Calculated properties

Within HSE06, Sn₇S₃SeTe₃ (R3m) (remark: doubtful: it includes the strain energy of another functional's geometry) is found to have a formation energy per atom of -0.30 eV per atom.
Tl2TaCl2Br4 (C2/m) was studied in MACE-MPA-0 (machine-learned potential), where its formation energy per atom equals -1.15 eV per atom.
Within r²SCAN, Cu₃InSe₆ (Cmmm) is found to have a formation energy per atom of -0.12 eV per atom.
MoMnAs (P4̄3m) was studied in r²SCAN+rVV10, where its formation energy per atom equals 0.15 eV per atom.
CsCd₄Bi₃ (P4/mmm) was studied in HSE06 (remark: doubtful: it includes the strain energy of another functional's geometry), where its formation energy per atom equals -0.19 eV per atom.
Pu₄CeCo₃ (I4/mcm) was studied in PBEsol (remark: doubtful), where its formation energy per atom equals -0.13 eV per atom.
Ca2Al3Ga5 (Pm) was studied in PBEsol, where its formation energy per atom equals -0.34 eV per atom.
Ca₂CO₄ (Pnma) was studied in PBEsol, where its formation energy per atom equals -2.44 eV per atom.
MgGaB₄ (Immm) was studied in PBEsol, where its formation energy per atom equals 0.07 eV per atom.
CdTiGa₂ (P4/mmm) was studied in r²SCAN, where its formation energy per atom equals -0.25 eV per atom.
Within MS2, ZrIr₇ (Fm3̄m) (remark: doubtful: it includes the strain energy of another functional's geometry) is found to have a formation energy per atom of -0.33 eV per atom.
Within PBEsol, RbEuSe2 (R-3m) is found to have a formation energy per atom of -1.54 eV per atom.
Within HSE06, La₂NiGaO₆ (C2/m) (FM state) (remark: doubtful: it includes the strain energy of another functional's geometry) is found to have a formation energy per atom of -2.61 eV per atom.
Within WC, Cs₂LiVI₆ (P3̄m1) is found to have a formation energy per atom of -1.55 eV per atom.
Within r²SCAN+D3(BJ), Br₃F (Cmc2₁) is found to have a formation energy per atom of -0.50 eV per atom.
Ba₂SnPbO₆ (P4/mmm) was studied in r²SCAN+rVV10, where its formation energy per atom equals -2.26 eV per atom.
Within mBEEF, α-tetrathiafulvalene (C₆H₄S₄) (P2₁/c) (remark: doubtful: it includes the strain energy of another functional's geometry) is found to have a formation energy per atom of 0.13 eV per atom. As measured, it has a formation enthalpy of 290.8 kJ/mol, or 0.2153 eV/atom (from the enthalpy of combustion).
In₂Hf₂O₇ (C2/m) was studied in HSE06, where its formation energy per atom equals -2.56 eV per atom.
ScSbS (P4/nmm) was studied in r²SCAN, where its formation energy per atom equals -1.24 eV per atom.
Within RPA@r²SCAN, LaLiF4 (P4/mmm) (remark: doubtful: it includes the strain energy of another functional's geometry) is found to have a formation energy per atom of -3.79 eV per atom.
Cu₆InSn (P6̄m2) was studied in LDA (remark: doubtful: it includes the strain energy of another functional's geometry), where its formation energy per atom equals 0.00 eV per atom.
Within r²SCAN, Ag₃CuIn₂ (Amm2) (remark: doubtful: it includes the strain energy of another functional's geometry) is found to have a formation energy per atom of 0.00 eV per atom.
Within WC, BaWPO₆ (P312) (remark: doubtful: it includes the strain energy of another functional's geometry) is found to have a formation energy per atom of -2.31 eV per atom.
Within PET-OMat-S (machine-learned potential), Ga2TeSe2 (P1) is found to have a formation energy per atom of -0.49 eV per atom.